Computed values

Q: What does DFT (LDA) give for Cr4Zn2CAs in P-3m1?
A: The net magnetization is 0.00 μ_B/atom.

Task: estimate the DFT-HSE06 result for SrMnGe in P4/nmm.
Answer: net magnetization 1.28 μ_B/atom

Q: What does DFT (LDA) give for MgTiFe4 in F-43m (uniaxial strain ε = +0.5% along [111])?
A: The net magnetization is 0.79 μ_B/atom.

Task: estimate the r2SCAN+SOC result for Ba2RuPbS6 in P4/mmm.
Answer: net magnetization 0.31 μ_B/atom

Task: estimate the DFT-r2SCAN result for MnRuIrGa in R3m.
Answer: net magnetization 0.00 μ_B/atom

Task: estimate the DFT-r2SCAN result for BaMn2Sn2 in I4/mmm.
Answer: net magnetization 0.00 μ_B/atom

Task: estimate the r2SCAN+rVV10 result for cubic perovskite strontium ferrate(IV) ((111)-plane biaxial strain: +2%).
Answer: net magnetization 0.79 μ_B/atom
As measured, unstrained SrFeO3 (Pm-3m) has a saturation moment per atom of 0.7 μB (in a saturating field, 4 K, pulsed-field magnetization along [111]).

Task: estimate the LAK result for Ca3NiMnO6 in R-3c (remark: not the ground state).
Answer: net magnetization 0.45 μ_B/atom

Task: estimate the MS-B86bl result for PdPtFeTe6 in P312.
Answer: net magnetization 0.00 μ_B/atom

Task: estimate the PBEsol+SOC result for UAl3 in Pm-3m (+0.75% uniaxial strain along [001]) (remark: not the ground state).
Answer: net magnetization 0.44 μ_B/atom

Q: What does DFT-PBEsol give for Pd2Co3In3 in P-62m?
A: The net magnetization is 0.48 μ_B/atom.

Task: estimate the DFT (LDA) result for MnIn2S2Se2 in C2 (spins up-up-down).
Answer: net magnetization 0.24 μ_B/atom

Task: estimate the rVV10 result for LiVBr4 in P2/m (120-degree spiral spin configuration).
Answer: net magnetization 0.00 μ_B/atom

Task: estimate the DFT-PBEsol result for Ti8CoZn3 in P4/mmm (+1.5% shear deformation between [110] and [001]).
Answer: net magnetization 0.02 μ_B/atom

Task: estimate the PBEsol0 result for CaCoF5 in C2/m.
Answer: net magnetization 0.00 μ_B/atom

Task: estimate the DFT-PBEsol result for Nb2Co in P-3m1 ((0001)-plane biaxial strain: -3%).
Answer: net magnetization 0.30 μ_B/atom

Q: What does DFT (LDA) give for CrRePt6 in P4/mmm?
A: The net magnetization is 0.48 μ_B/atom.

Q: What does v2-sregTM give for ordered Hf0.8Zr0.2Mn in P4/mmm (in the ferromagnetic phase)?
A: The net magnetization is 0.01 μ_B/atom.

Q: What does DFT-r2SCAN give for D023 MnPd3 in I4/mmm ((001)-plane biaxial strain: -3%)?
A: The net magnetization is 1.21 μ_B/atom.

Q: What does r2SCAN+rVV10 give for Cr3Pt5 in P4/mmm?
A: The net magnetization is 1.21 μ_B/atom.

Q: What does HSE12s give for MnCdNi2 in I4/mmm (using the MnCdAl2 cell parameters)?
A: The net magnetization is 0.49 μ_B/atom.

Task: estimate the DFT-PBEsol result for Fe3Se3S in R-3m (remark: doubtful).
Answer: net magnetization 0.03 μ_B/atom

Q: What does optPBE-vdW give for rutile vanadium dioxide?
A: The net magnetization is 0.33 μ_B/atom.

Q: What does DFT (LDA) give for NbMoCo6 in P4/mmm?
A: The net magnetization is 0.38 μ_B/atom.